According to r2SCAN+rVV10, the (100) surface of Ag2AlBO4 (space group I-4) (7.2 Å film) has an IP of 5.7 eV.
According to DFT-HSE06, a (010)-oriented surface of cesium lithium bromide (Cs2Li3Br5) (space group C2/m) (d_slab = 8.7 Å) has an IP of 6.8 eV.
At the DFT-HSE06 level, a (110)-oriented surface of cesium vanadium chloride (CsVCl6) (space group F-43m) (d_slab = 17.7 Å) shows an IP of 8.0 eV.
At the HISS level, Ge5Si4C(11-20) surface (space group R3m) (d_slab = 3.8 Å) shows an IP of 5.0 eV.
According to DFT-PBEsol, corundum-type indium oxide(0001) surface (space group R-3c) (d_slab = 4.9 Å) has an IP of 5.7 eV. In experiments on In2O3 (Ia-3), the ionisation energy is 8.15 eV.
At the WC level, the (11-20) surface of Cd2SnS2Se (space group P3m1) (9.9 Å film) shows an IP of 4.7 eV.
According to r2SCAN+rVV10, a (10-10)-oriented surface of copper iron aluminum oxide (Cu2FeAlO4) (space group P-3m1) (d_slab = 12.2 Å) has an IP of 5.0 eV.
At the DFT-HSE06 level, a (100)-oriented surface of magnesium mercury zinc selenide (Mg2HgZnSe4) (space group I-42m) (d_slab = 8.9 Å) shows an IP of 6.0 eV.
At the HSE03 level, Ag3PTe4(100) surface (space group Pmn21) (d_slab = 13.0 Å) shows an IP of 4.7 eV.
According to DFT-HSE06, AcCN2F(010) surface (space group P21/m) (d_slab = 12.3 Å) has an IP of 5.3 eV.
According to r2SCAN+D3(BJ), Zn3SSeTe(100) surface (space group Imm2) (d_slab = 4.0 Å) has an IP of 5.4 eV.
At the TM level, the (10-11) surface of CaSnO3 (space group R-3) (13.6 Å film) shows an IP of 5.0 eV. In experiments on CaSnO3 (Pnma), the ionisation energy is 8.207 eV (film, 17 nm, in situ UPS).
According to rVV10, a free-standing 2D crystal of lanthanum platinum iodide (LaPtI) (space group P-3m1) (1L) has an IP of 5.4 eV.
At the DFT-HSE06 level, the (010) surface of PbHfO3 (space group P21/m) (6.9 Å film) shows an IP of 6.2 eV.
At the MS0 level, the (11-20) surface of Ca2AgAuAs2 (space group P-6m2) (6.6 Å film) shows an IP of 4.4 eV.
At the DFT-r2SCAN level, Pb4SnS2Se3(11-20) surface (space group R-3m) (d_slab = 4.2 Å) shows an IP of 4.7 eV.
At the DFT-HSE06 level, a (100)-oriented surface of indium gallium phosphide (InGa4P5) (space group I-4m2) (d_slab = 3.9 Å) shows an IP of 5.8 eV.
At the DFT-PBEsol level, KNCO(11-20) surface (space group R3m) (d_slab = 8.3 Å) shows an IP of 5.7 eV.
According to r2SCAN+D3(BJ), a free-standing 2D crystal of zirconium titanium tin sulfide (ZrTiSnS6) (space group R3) (N = 2 layers) (remark: doubtful: the cells may differ in a second way, such as a distortion that only some of them made, so their differences needn't come from the stated change) has an IP of 6.8 eV.
According to DFT-r2SCAN, a (11-20)-oriented surface of magnesium cadmium mercury telluride (Mg2CdHgTe4) (space group P3m1) (d_slab = 11.4 Å) has an IP of 5.6 eV.
According to r2SCAN+D3(BJ), a free-standing 2D crystal of AlGeTe3 (space group P-31m) (N = 2 layers) has an IP of 5.5 eV.
According to DFT-r2SCAN, SbGaS2Te(010) surface (space group Cc) (d_slab = 9.3 Å) has an IP of 5.6 eV.
At the DFT-HSE06 level, Ag2HgGeSe4(100) surface (space group I-42m) (d_slab = 14.7 Å) shows an IP of 6.4 eV.
At the HISS level, a (11-20)-oriented surface of magnesium zinc oxide (MgZn2O3) (space group P-3m1) (d_slab = 7.5 Å) shows an IP of 6.1 eV.